Formula, Space group, measured, Method, Result
BC8 silicon, -, volume = 18.26 Å³/atom (diffraction), DFT-PBEsol, atomic volume 18.0 Å³/atom
hexagonal Mg₂LaZnP₃, "P6₃/mmc, No. 194", -, r2SCAN+SOC, ΔHf -1.00 eV/atom